Computed values

compound & symmetry & case & method & remark & result & experiment \\
\hline
Cu₄IrTi & F4̄3m & +1.2% (001) biaxial strain & hybrid DFT (HSE06) & - & DOS within ~0.2 eV of EF 0.654 states/eV per atom; strain energy 3.539 meV atom⁻¹; mean in-plane stress σ∥ (positive = tensile) 3.547 GPa & - \\
Ni2AgAl5 & P2 & - & DFT (PBEsol) & - & formation energy per atom -0.2 eV per atom & - \\
C₁₄H₁₂CoN₂O₁₀ & P1̄ & P = 2 GPa & rVV10 & doubtful & electron band mass 1.30 m_0 & - \\
Cu₄AgDy & F4̄3m & in the UAgCu₄ lattice & hybrid DFT (HSE06) & - & calculated energy band gap 0.0 eV & - \\
C3H5N9 & P-1 & at 3 GPa & r²SCAN+D3(BJ) & - & a 4.782 Å; b 5.706 Å; unit-cell parameter c 11.17 Å; volumetric mass density 1.948 g/cc; mean distance to the closest neighbouring atom 1.189 Å; shortest H nearest-neighbour distance 1.016 Å & - \\
BeSe & P63/mmc & - & hybrid DFT (HSE06) & - & calculated minimum direct band gap 3.349 eV & BeSe (zincblende, F-43m): smallest direct gap 5.5 eV (direct gap at zone centre) \\
Ta₄N₃ & I4/mmm & - & DFT (PBEsol) & - & average volume per atom 12 Å3/atom & - \\
Fe₃MnHf₄ & P4/mmm & P = 8 GPa & DFT (r2SCAN) & - & DOS within ~0.2 eV of EF 0.392 states/eV per atom; DOS spin polarization near EF -42.27 %; max. atomic spin moment ms 0.520 μ_B & - \\
Ti3Mo2Cu & P-3m1 & on the lattice of Ti3Ni2Cu & MVS & - & calculated energy band gap 0.0 eV & - \\
wurtzite-stannite SnHgAg₂Se₄ & - & - & DFT (PBEsol) & - & average volume per atom 27 Å3/atom & volume 27.13 Å³/atom (diffraction) \\
Zn₂Au₅Cd & I4/mmm & - & DFT (r2SCAN) & - & DOS within ~0.2 eV of EF 0.290 states/eV per atom & - \\
vacancy-ordered double perovskite Rb₂SeBr₆ & - & +1.2% uniaxial strain parallel to [111] & DFT (PBEsol) & doubtful & electron band mass 0.34 m_0 & - \\
V4TiC5 & R-3m & +2% biaxial strain in the (0001) plane, other dimensions held & PET-OMAD-S (machine-learned potential) & - & strain energy 13.76 meV atom⁻¹; mean in-plane stress σ∥ (positive = tensile) 12.05 GPa & - \\
Al₂NiMn₂B₂ & Cmmm & - & SevenNet-0 (machine-learned potential) & doubtful: it relaxed to a cell whose proportions differ from the given one's by over 8% & softest optical mode frequency at q = 0 (negative if unstable) 42.84 1/cm & - \\
CH3F2NOS & P-1 & at 0.5 GPa & PET-OMAD-S+D3(BJ) (machine-learned potential) & - & average volume per atom 11 Å3/atom & - \\
MnAg₃Sc₃Se₈ & R3̄m & - & DFT (PBEsol) & - & formation energy per atom -0.9 eV per atom & - \\